DFT results

With r²SCAN, we obtain for rubidium peroxide (Immm) a rms displacement at 298 K (Rb, a) of 0.143 Å, a rms displacement at 298 K (Rb, b) of 0.134 Å, a rms displacement at 298 K (Rb, c) of 0.131 Å, a rms displacement at 298 K (O, a) of 0.141 Å, a rms displacement at 298 K (O, b) of 0.124 Å and a rms displacement at 298 K (O, c) of 0.156 Å.

Calculations on Nd4V5Si4O22 (P-1) with r²SCAN+U (remark: has imaginary modes; without LO-TO splitting) yield a top optical phonon of 1154 cm⁻¹.

With r²SCAN, we obtain for strontium trisulfide (Aea2) a refractive indices for light polarised (along a) of 2.202, a refractive indices for light polarised (along b) of 2.281 and a refractive indices for light polarised (along c) of 2.198.

Calculations on YBaS2F (P4/mmm) with r²SCAN+rVV10 and r²SCAN yield an electron Frohlich coupling of 3.16, an electron polaron binding of 88 meV, an electron polaron mass of 0.87 m_e, a hole Frohlich coupling of 3.94, a hole polaron binding of 111 meV and a hole polaron mass of 1.9 m_e.

With r²SCAN+U, we obtain for V4SrO9 (P4/n) (temperature: 300 K) a median speed (heat carriers along the best direction) of 2.7 km/s and a median lifetime (heat carriers along the best direction) of 16 ps.

Calculations on CrB-type NbB (Cmcm) with HSE06 + spin-orbit coupling yield a undoped conductivity over relaxation time (a, 300 K) of 370 ×10¹⁸ per Ω m s, a undoped conductivity over relaxation time (a, 600 K) of 370 ×10¹⁸ per Ω m s, a undoped conductivity over relaxation time (a, 900 K) of 370 ×10¹⁸ per Ω m s, a undoped conductivity over relaxation time (b, 300 K) of 560 ×10¹⁸ per Ω m s, a undoped conductivity over relaxation time (b, 600 K) of 560 ×10¹⁸ per Ω m s and a undoped conductivity over relaxation time (b, 900 K) of 560 ×10¹⁸ per Ω m s.

Calculations on holes in lanthanum dioxycarbonate (Ama2) with HSE06 + spin-orbit coupling yield a highest power factor over relaxation time (300 K) of 13 ×10¹⁰ W/(m K² s), a highest power factor over relaxation time (600 K) of 24 ×10¹⁰ W/(m K² s) and a highest power factor over relaxation time (900 K) of 30 ×10¹⁰ W/(m K² s).

With r²SCAN+U, we obtain for Ba2CoGe2O7 (P-421m) a mean phonon frequency (Ba) of 99 cm-1, a mean phonon frequency (Co) of 206 cm-1, a mean phonon frequency (Ge) of 293 cm-1 and a mean phonon frequency (O) of 426 cm-1.

Calculations on Ba2MnZn2As2O2 (I4/mmm) with r²SCAN yield a mean linear thermal expansion at 300 K of 15.8 ppm/K, a fully quasi harmonic thermal expansion at 300 K of 18.0 ppm/K, an electrons part of thermal expansion of -0.1 ppm/K, a mean Gruneisen parameter at 300 K of 1.48, a thermal pressure at 300 K of 3.0 MPa/K and a zero point swelling of 0.54 % of volume.

In experiments on LaI3 (Cmcm), the band gap is 3.3 eV. With r²SCAN+rVV10, we obtain for lanthanum triiodide (Cmcm) a calculated band gap of 2.2 eV.

Calculations on alpha-hafnium nitride bromide (temperature: 600 K) with r²SCAN+rVV10 yield a lattice thermal conductivity within one 100 nm grain (a) of 5.3 W/(m K), a lattice thermal conductivity within one 100 nm grain (b) of 4.6 W/(m K) and a lattice thermal conductivity within one 100 nm grain (c) of 0.33 W/(m K).

With r²SCAN, we obtain for MgZrN2 (R-3m) a strongest Raman line of 642 cm-1, a strongest Raman line percent of area of 79, a strongest Raman line efficiency of 1500 ×10⁻⁹ per cm per sr, a total Raman efficiency of 2000 ×10⁻⁹ per cm per sr and a mean electronic permittivity of 7.69.